Computed values

Al4As4CdS (R3m, No. 160), Ge_{Al} (site 3 of 4), 1 in every 16 substituted by LDA (remark: doubtful: the moment doesn't fit the electron count, so bands are partly filled on this k-mesh) -> calculated widest gap in the density of states around EF 0.677 eV, calculated energy gap between occupied and unoccupied states 0.000 eV
CaNaO4V (Cmcm, No. 63), W_{V}, 1 in every 4 substituted by PBEsol -> calculated widest gap in the density of states around EF 3.609 eV, calculated energy gap between occupied and unoccupied states 0.000 eV
B3P2Sb (Imm2, No. 44), Ge_{B} (next to 3 P and 1 Sb), 1 in every 27 substituted by r2SCAN -> calculated widest gap in the density of states around EF 0.649 eV, calculated energy gap between occupied and unoccupied states 0.000 eV
In2S2Se2Zn (P1, No. 1), P_{S} (site 2 of 2), 1 in every 10 substituted by GW (G0W0 from r2SCAN) -> calculated widest gap in the density of states around EF 1.337 eV, calculated energy gap between occupied and unoccupied states 1.337 eV
Zn3V2O8 (Cmce), Te substituting for Zn (site 1 of 2), 1 in 6 by HSE06 (remark: doubtful) -> calculated widest gap in the density of states around EF 1.408 eV [expt.: undoped Zn3V2O8 (Cmce): band gap = 2.96 eV (powder, UV-vis absorption edge with integrating sphere)]
Ga3AlSe3S (P63mc), Si substituting for Al, 1 in 6 by PBEsol+D3(BJ) -> calculated widest gap in the density of states around EF 0.870 eV, calculated energy gap between occupied and unoccupied states 0.000 eV
CsLi2H6N3 (Cmcm) by PBEsol -> calculated widest gap in the density of states around EF 2.143 eV, calculated energy gap between occupied and unoccupied states 2.143 eV
Ba2V2O7 (C2/m), Pb substituting for Ba, 1 in 6 by r2SCAN -> calculated widest gap in the density of states around EF 3.199 eV, calculated energy gap between occupied and unoccupied states 3.199 eV [expt.: undoped Ba2V2O7 (P-1): band gap = 3.09 eV (powder, UV-visible absorption edge)]
AgCuGeHgS4 (I-4, No. 82), Zn_{Cu}, 1 in every 4 substituted by HSE06 -> calculated widest gap in the density of states around EF 0.938 eV, calculated energy gap between occupied and unoccupied states 0.000 eV
Ba2BrP7 (P21/m, No. 11), As_{P} (site 5 of 5), 1 in every 28 substituted by HSE06 -> calculated widest gap in the density of states around EF 2.279 eV, calculated energy gap between occupied and unoccupied states 2.279 eV
scheelite-type BaMoO4 (I41/a) by RS-DDH -> calculated widest gap in the density of states around EF 6.732 eV, calculated energy gap between occupied and unoccupied states 6.732 eV [expt.: optical gap = 4.3 eV (scheelite, powder, solid-state synthesis at 900 C, crystallite size 154 nm, UV-Vis absorption)]
Si11Sn (P31m, No. 157), O_{i}^{×}, 36-atom supercell by HSE06 -> calculated widest gap in the density of states around EF 0.886 eV, calculated energy gap between occupied and unoccupied states 0.886 eV